crystal  symmetry  method  ΔEf [eV/atom]  experimental value
Na2BeSiTe4  I-42m  r2SCAN+rVV10  -0.57  -
Cs2CuSb  Cmcm  HSE06 hybrid DFT  -0.40  -
TiOF2  C2/m  r2SCAN meta-GGA  -3.49  -
Na2CaTiS4  P2  r2SCAN meta-GGA  -1.69  -
VRuAs  Pnma  r2SCAN meta-GGA  -0.45  -
TlBi2  P6/mmm  r2SCAN meta-GGA  0.02  -
YBr3  P63/m  r2SCAN+rVV10  -2.10  YBr3 (R-3): formation enthalpy -845.6 kJ/mol, or -2.191 eV/atom (298 K, solution calorimetry in 4 N HX)
NaTaN2  Cm  r2SCAN meta-GGA  -1.12  -
HBO2  P2_1  r2SCAN meta-GGA  -1.96  HBO2 (phase not stated): formation enthalpy -794.25 kJ/mol, or -2.058 eV/atom (298.15 K)
SrIrSi  P4/nmm  r2SCAN meta-GGA  -0.82  -
RbNaSO4  I-4  r2SCAN+rVV10  -1.98  -
CsPd5BiS2  P4/mmm  r2SCAN+rVV10  -0.53  -